First-principles data

In experiments on GaInO3 (P63/mmc) at ambient pressure, the volume is 11.42 Å³/atom (diffraction).
Q: What does DFT (PBE) give for β-GaInO3 (under 10 GPa pressure)?
A: The V/N is 12.0 Å3/atom.

Task: estimate the DFT (PBEsol) result for ordered Hf0.5Zr0.5O2 (space group R-3m).
Answer: hole eff. mass (directional harmonic avg.) 0.700 m₀

Task: estimate the PET-OMat-S (machine-learned potential) result for FeNi2Co (space group P4/mmm).
Answer: V/N 11.0 Å3/atom

Q: What does BLYP give for ordered PtGe0.5Si0.5 (space group P4/mmm) (under 8 GPa pressure)?
A: The electronic density of states near the Fermi level (within about 0.2 eV) is 0.516 states/eV per atom and the mean Fermi velocity ⟨vF⟩ is 6.351 10⁵ m/s.

Q: What does MS2 give for LiCu3 (space group I4/mmm)?
A: The electronic density of states near the Fermi level (within about 0.2 eV) is 0.309 states/eV per atom and the mean Fermi velocity ⟨vF⟩ is 8.848 10⁵ m/s.

Q: What does DFT-LDA give for SiSSe (space group P3m1)?
A: The theoretical Eg is 0.49 eV.

When InN (P63mc) is measured, the volume is 15.39 Å³/atom (diffraction).
Q: What does PW91 give for wurtzite InN?
A: The V/N is 16.3 Å3/atom.

Q: What does DFT (PBEsol) give for NiTi (space group P4/mmm)?
A: The lowest Γ-point phonon frequency excluding acoustic modes (imaginary reported as negative) is 211.7 cm^-1.